Computed values

SrNbO3 (space group P4/mbm, no. 127) was studied in SevenNet-0 (machine-learned potential), where its volume equals 13.6 Å³/atom. Experimentally, SrNbO3 (Pnma) has a volume of 13.07 Å³/atom (diffraction).

Within AM05, Ag3SbTe4 (space group I-42m, no. 121) is found to have a volume of 32.4 Å³/atom.

carborundum (space group P42/mnm, no. 136) (biaxially strained by -1.6% in the (001) plane) was studied in DFT (r2SCAN), where its volume equals 10.5 Å³/atom. In experiments on unstrained SiC (R3m), the volume is 10.33 Å³/atom (diffraction).

CuCdZnO3 (space group P-3m1, no. 164) was studied in DFT (r2SCAN), where its volume equals 10.6 Å³/atom.

calcium perrhenate (space group P-3m1, no. 164) was studied in PET-OMat-S+D3(BJ) (machine-learned potential), where its volume equals 16.3 Å³/atom.

HfCrC (space group P3m1, no. 156) was studied in hybrid DFT (HSE06), where its volume equals 13.9 Å³/atom.

Within rMS-RPBEl, NbW5V2 (space group I4/mmm, no. 139) is found to have a volume of 15.4 Å³/atom.

Within DFT (r2SCAN), Al4P2AsSb (space group R3m, no. 160) is found to have a volume of 23.2 Å³/atom.

Within PET-OMAD-S (machine-learned potential), InGaN2 (space group R3m, no. 160) is found to have a volume of 13.4 Å³/atom.

sulfur(IV) oxide (space group Aea2, no. 41) was studied in rVV10, where its volume equals 16.8 Å³/atom. Measurements on SO2 (Aea2) find a volume of 18.45 Å³/atom (143 K, diffraction).

MgZn3S4 (space group R3m) was studied in vdW-DF-cx+U, where its volume equals 19.9 Å³/atom.

Within DFT (r2SCAN), Hf3TiIr4 (space group Imm2, no. 44) (biaxially strained by -1% in the (100) plane) is found to have a volume of 16.5 Å³/atom.